DFT results

SnHoGe(021) surface (Cmcm, No. 63) | r2SCAN | surface energy γ: 0.93 J/m²
ReMoB4 (P-6m2, No. 187) | r2SCAN | mean atomic volume: 9.3 Å³/atom
Ga5CoTm (P4/mmm, No. 123), H interstitial (H(i)) | r2SCAN (remark: 4f moments left out) | H binding energy (one added atom): -0.63 eV | effective volume of one added hydrogen atom: 3.4 Å3 | M_tot(host cell + one H atom) − M_tot(host cell): 0.00 μB
AlBe3CuO5 (R-3m, No. 166) | r2SCAN | calculated minimum direct energy gap: 2.71 eV
ordered Ba0.125Ca0.875TeF6 (I4mm, No. 107) | r2SCAN0 | mean atomic volume: 20.1 Å³/atom
Sn2LiTe3 (Immm, No. 71) | r2SCAN+rVV10 | shear modulus: 21 GPa | Young's modulus E: 53 GPa
cupromolybdite (Mo2Cu3O9) | r2SCAN | maximum on-site magnetic moment: 0.68 μB | J_s: 0.00 T | energy gain of the FM state over the most stable alternative spin configuration: -17 meV per magnetic atom [experimental value: ordered moment = 0.74 μB (for Cu, the largest of the copper sites' moments, at 1.6 K, by neutron diffraction, on a powder)]
CdNi4Ti (F-43m, No. 216) | r2SCAN | shear modulus: 83 GPa | Young's modulus E: 217 GPa
SnThRbP3 (Cmcm, No. 63) | r2SCAN+rVV10 | ΔE_f: -0.75 eV/atom
Al3Ga4Zn3Ge3N13 (P6_3, No. 173) | HSE06 | calculated E_gap: 3.33 eV
K2S (dipotassium monosulfide) (P-62m, No. 189) | r2SCAN+rVV10 | mean atomic volume: 29.7 Å³/atom [experimental value: K2S (Fm-3m): volume = 33.65 Å³/atom (diffraction)]
CrLiTe2 (R-3m, No. 166) | r2SCAN+rVV10 | mean atomic volume: 23.4 Å³/atom